DFT results

According to DFT (PBEsol), Mg₆SSe₅ (#156) has a calculated density of 3.105 g/cc, a ⟨dNN⟩ of 2.535 Å, an a of 4.187 Å, a lattice constant c of 20.18 Å and an average distance from the Mg site to its 4 nearest neighbors of 2.551 Å.

At the PBE+D3(BJ) level, AlB₇P₈ (#44) shows a calculated density of 2.227 g/cc, a ⟨dNN⟩ of 1.882 Å, an a of 3.273 Å, a unit cell dimension b of 27.71 Å, a lattice constant c of 5.764 Å and an average distance from the P site to its first coordination shell of 1.886 Å.

At the PBE+D3(BJ) level, Na₂CuClBr₂ (#156) shows a calculated density of 3.860 g/cc, a ⟨dNN⟩ of 2.742 Å, an a of 3.967 Å, a lattice constant c of 9.621 Å and an average distance from the Na site to its first coordination shell of 2.854 Å.

According to DFT (PBE), Mn₃GaN (#221) (+1.5% biaxial strain in the (001) plane) has a calculated density of 7.519 g/cc, a ⟨dNN⟩ of 2.050 Å, a shortest Mn nearest-neighbour distance of 1.872 Å, a longest Mn–neighbour distance in the first coordination sphere of 1.915 Å and a lattice strain perpendicular to the (001) planes of -0.769 %.

At the DFT (PBEsol) level, TiRuSi2 (Pmn21) shows a calculated density of 6.251 g/cc, a ⟨dNN⟩ of 2.455 Å, an a of 3.829 Å, a unit cell dimension b of 5.887 Å, a lattice constant c of 4.834 Å and an average distance from the Ru site to its 7 nearest neighbors of 2.477 Å.

At the DFT (PBE) level, beta-MoGe₂ shows a calculated density of 8.699 g/cc, a ⟨dNN⟩ of 2.692 Å, an a of 3.334 Å, a lattice constant c of 8.285 Å and an average distance from the Mo site to its 10 nearest neighbors of 2.730 Å. Experiment gives MoGe2 (I4/mmm) a density of 8.91 g/cm³ (β, MoSi2 type, X-ray) and a = 3.313, c = 8.195 Å (β, X-ray diffraction).

At the DFT (PBE) level, VTaCSi (#160) shows a calculated density of 8.677 g/cc, a ⟨dNN⟩ of 2.230 Å, an a of 3.042 Å, a lattice constant c of 19.48 Å and an average distance from the V site to its 3 nearest neighbors of 2.033 Å.

At the DFT (PBE) level, Ti₄WC₅ (#166) shows a calculated density of 7.077 g/cc, a ⟨dNN⟩ of 2.163 Å, an a of 3.063 Å, a lattice constant c of 37.72 Å and an average distance from the Ti site to its 6 nearest neighbors of 2.169 Å.

According to DFT-LDA, MgAg₃ (#139) has a calculated density of 8.856 g/cc, a ⟨dNN⟩ of 2.845 Å, an a of 4.030 Å, a lattice constant c of 8.034 Å and an average distance from the Mg site to its 12 nearest neighbors of 2.847 Å.

At the PBE+D3(BJ) level, ordered SnS₁.₅Se₀.₅ (#8) (Cm order with 38% unlike pairs) shows a calculated density of 4.889 g/cc, a ⟨dNN⟩ of 2.606 Å, an a of 24.35 Å, a unit cell dimension b of 3.713 Å, a lattice constant c of 6.416 Å and a conventional unit-cell parameter β of 105.0 °.

At the DFT (PBEsol) level, Au₂Cu₂InSb (#107) shows a calculated density of 11.82 g/cc, a ⟨dNN⟩ of 2.675 Å, an a of 4.059 Å, a lattice constant c of 12.92 Å and an average distance from the In site to its 9 nearest neighbors of 2.860 Å.

According to DFT (r2SCAN), La₂In₂N₃F₃ (#6) has a calculated density of 6.234 g/cc, a ⟨dNN⟩ of 2.220 Å, an a of 5.690 Å, a unit cell dimension b of 3.735 Å, a lattice constant c of 7.604 Å and a conventional unit-cell parameter β of 91.63 °.

According to DFT (PBEsol), AuInFe₄Se₈ (#216) has a calculated density of 7.201 g/cc, a ⟨dNN⟩ of 2.405 Å, an a of 10.25 Å and an average distance from the Fe site to its 6 nearest neighbors of 2.391 Å.

At the DFT (PBE) level, B1 CdS shows a calculated density of 5.766 g/cc, a ⟨dNN⟩ of 2.750 Å, an a of 5.501 Å and a minimum nearest-neighbour distance for Cd of 2.750 Å. Experimentally, CdS (Fm-3m) has a = 5.464 Å (powder). Experimentally, CdS (hexagonal, P63mc) has a density of 4.83 g/cm³ (293 K).

According to DFT (PBE), PbCrO₂ (#123) has a calculated density of 8.351 g/cc, a ⟨dNN⟩ of 2.161 Å, an a of 3.958 Å, a lattice constant c of 3.696 Å and an average distance from the Pb site to its 8 nearest neighbors of 2.708 Å.

At the DFT (PBEsol) level, rock-salt TiN shows a calculated density of 5.530 g/cc, a ⟨dNN⟩ of 2.102 Å, an a of 4.204 Å and an average distance from the Ti site to its 6 nearest neighbors of 2.102 Å. Experimentally, it has a density of 5.3 g/cm³ and a = 4.24 Å.